Simulation summary

Q: What does LDA give for a neutral Nb vacancy in orthorhombic Ti2NbN3 (Immm, orthorhombic) (calculated in a cell of 30 atoms)?
A: The N(E) within ~0.4 eV of EF is 0.405 states/eV per atom.

Task: estimate the r2SCANh result for a Cl substitutional on Br in wurtzite silver bromide (1 out of 24).
Answer: computed maximum bandgap in the neighbourhood of the Fermi energy 2.290 eV and computed E_LUMO − E_HOMO 2.290 eV
In the lab, undoped AgBr (Fm-3m) shows a band gap of 2.5 eV (powder, UV-vis diffuse reflectance).